First-principles data

Ba2SiS4 in #40, using the Sr2SiS4 cell parameters by GGA-PBEsol => computed minimum direct band gap 2.917 eV
Hg2Cd2SeTe3 in P3m1 by HSE => computed minimum direct band gap 0.257 eV
CaLaAgS2Se in #63 by HSE => computed minimum direct band gap 2.609 eV
LiAgBi2Se4 in #10 by evGW@r2SCAN => computed minimum direct band gap 1.438 eV
scheelite-type ScVO4 in #88, (001)-plane biaxial strain: +1% by HSE => computed minimum direct band gap 4.056 eV, strain energy 2.034 meV per atom, avg. in-plane stress (+ = tension) 3.266 GPa [expt.: unstrained ScVO4 (I41/amd): optical gap = 3.49 eV (77 K, lowest band of the luminescence excitation spectrum)]
ordered Zn0.875Hg0.125Se0.875Te0.125 in #156, uniaxial [0001] strain of +1% by HSE => computed minimum direct band gap 1.024 eV, strain energy 0.692 meV per atom, axial stress under uniaxial loading (tensile positive) 0.972 GPa
Sc2O3 in C2/m, +1.2% shear strain between [001] and [010] by HSE => computed minimum direct band gap 5.678 eV [expt.: unstrained Sc2O3 (cubic, Ia-3): band gap = 6.0 eV]
C14H4S12 in P21 by rVV10 => computed minimum direct band gap 1.136 eV
stannite Cu2ZnGeTe4 by HSE => computed minimum direct band gap 0.504 eV
B1 ZnO, uniaxial [001] strain of -1.5% by TASK => computed minimum direct band gap 3.892 eV [expt.: unstrained ZnO (wurtzite, P63mc): band gap = 3.4 eV (300 K)]
Na2CaSiSe4 in #121 by GGA-PBEsol => computed minimum direct band gap 2.367 eV
Kr in Fm-3m by MS2 => computed minimum direct band gap 8.009 eV [expt.: Kr (solid, Fm-3m): band gap = 11.7 eV (20 K, optical absorption)]
C2H4N4 in #9 by TPSSh => computed minimum direct band gap 6.160 eV
ordered In0.6Al0.4P0.2Sb0.8 in #5, (001)-plane biaxial strain: +3% by GW (G0W0@r2SCAN) => computed minimum direct band gap 0.812 eV
Rb2MgBr2Cl2 in #139, using the Cs2MgBr2Cl2 cell parameters by HSE => computed minimum direct band gap 5.343 eV
Sc3SbIn2F14 in Imm2 by GGA-PBEsol => computed minimum direct band gap 3.790 eV
Mg2TaN3 in #15, uniaxial [010] strain of -0.75% by DD-RSH-CAM => computed minimum direct band gap 3.886 eV
BaPbAl4O8 in Pm by DD-PBE0 => computed minimum direct band gap 6.980 eV
RuIn3 in P42/mnm, +0.5% uniaxial strain along [100] by HSE => computed minimum direct band gap 1.118 eV, strain energy 0.189 meV per atom, axial stress under uniaxial loading (tensile positive) 0.651 GPa
ordered CaI1.5Br0.5 in #164 by optB88-vdW => computed minimum direct band gap 2.638 eV
B2SbAs in #8, uniaxial [100] strain of +1% by HSE => computed minimum direct band gap 1.255 eV, hole effective mass (harmonic mean over directions) 0.281 m_0, strain energy 1.268 meV per atom, axial stress under uniaxial loading (tensile positive) 2.596 GPa
Cd4SSe2Te in P-4m2, +0.5% uniaxial strain along [001] by mBEEF => computed minimum direct band gap 1.074 eV
K3BiAs6Se12 in #147, uniaxial [1-100] strain of +2% by TM => computed minimum direct band gap 1.542 eV
Cd5BeS3Se3 in #156 by HSE => computed minimum direct band gap 1.765 eV
C10H4Cl2N2S in #2 by mTASK => computed minimum direct band gap 2.168 eV
CsScH2P2O8 in #14, uniaxial [100] strain of +1.5% by r²SCAN => computed minimum direct band gap 5.565 eV
SrCaMgPAs in Cmc21, +1.2% biaxial strain in the (100) plane by DD-PBE0 => computed minimum direct band gap 2.085 eV
SnBi4S7 in Cm, -1.5% uniaxial strain along [100] by HSE => computed minimum direct band gap 0.989 eV, strain energy 1.027 meV per atom, axial stress under uniaxial loading (tensile positive) -0.510 GPa
BeAg2SiTe4 in #121 by SCAN0 => computed minimum direct band gap 1.761 eV
FeGaAl in #107, P = 8 GPa by r²SCAN => computed minimum direct band gap 0.670 eV
ZrSn2S6 in #162 by vdW-DF2 => computed minimum direct band gap 0.301 eV
SiBr3At in #31 by HSE06+D3 => computed minimum direct band gap 4.335 eV, hole effective mass (harmonic mean over directions) 1.670 m_0